Calculated properties

crystal, symmetry, case, theory, remark, result, expt.
Al2GaN3, No. 129, -, LAK, -, calculated direct band gap 3.467 eV, "Al2GaN3 (alloy, P63mc): band gap 4.87 eV (film, optical transmittance and reflectance)"
MgPd5, No. 65, "(001) biaxial strain, ε = -1.2%", EAM (force field), -, "ΔE vs. the undeformed cell 1.333 meV atom⁻¹; average in-plane normal stress (+ tensile, − compressive) -1.200 GPa", -
Nb6PtW, No. 139, -, DFT-PBEsol, -, elastic modulus C33 318.6 GPa; elastic modulus C44 74.34 GPa; ν (Hill average) 0.350; longitudinal acoustic velocity (polycrystalline average) 5.208 km s⁻¹; transverse wave speed cT in a polycrystalline solid 2.501 km s⁻¹; elastic-constant Debye temperature TD 325.9 K, -
In2Ga3As4Sb, R3m, -1% biaxial strain in the (0001) plane, DFT (r2SCAN), -, cell parameter a 4.151 Å; c lattice constant 52.07 Å; density ρ 5.516 g/cc; mean nearest-neighbor separation 2.533 Å; shortest center-to-vertex distance in the Sb coordination polyhedron 2.650 Å; longest Sb–X distance (X = first-shell neighbor) 2.716 Å, -
molybdenum diphosphide (MoP2), No. 36, "(100) biaxial strain, ε = -2%", r2SCAN+rVV10, -, cell volume per atom 14.3 Å3/atom, -
Cd7Se5Te2, No. 160, -, Stillinger-Weber (force field), -, polycrystalline shear modulus in the Voigt-Reuss-Hill approximation 26.40 GPa; Hill-averaged Young's modulus 67.17 GPa; elastic modulus C11 85.05 GPa; elastic modulus C12 31.31 GPa; elastic modulus C13 29.32 GPa; elastic modulus C33 92.22 GPa, -
Ni2SbSn, No. 166, -, MACE-MPA-0 (machine-learned potential), without LO-TO splitting, ω_max(Γ) 160 cm^-1, -
Cd3SeTe3Zn, No. 160, -, DFT (r2SCAN), -, hole effective mass (harmonic mean over directions) 0.212 m_0, -
AsNbSi, No. 129, using the NbSiSb cell parameters, hybrid DFT (HSE06), without LO-TO splitting, ω_max(Γ) 340 cm^-1, -
PbPtO4, Cmmm, -, mBEEF, -, electronic density of states near the Fermi level (within about 0.2 eV) 0.165 states/eV per atom, -
Ti4ZnC2Sb, P-6m2, on the lattice of Ti4AuC2Sb, DFT-PBEsol, -, electronic density of states near the Fermi level (within about 0.2 eV) 0.525 states/eV per atom, -
CdHg4Se5, No. 119, -, PBE0+SOC, -, calculated direct band gap 0.496 eV, -